Computed values

| Compound | Space group | experimental value | Theory | Result |
|---|---|---|---|---|
| orthorhombic potassium difluorodioxoiodate (KIO2F2) | Pca2_1, no. 29 | - | DFT (r2SCAN) | net moment 0.0 μB/atom |
| Ag2NiO2 | C2/m | volume = 11.82 Å³/atom (diffraction) | DFT (r2SCAN) | volume 12 Å³/atom |
| tetragonal BaCu2O2 | I4_1/amd, no. 141 | - | hybrid DFT (HSE06) | calculated band gap 2.6 eV |
| Cs3VSe4 | I-43m | - | r²SCAN+rVV10 | volume 38 Å³/atom |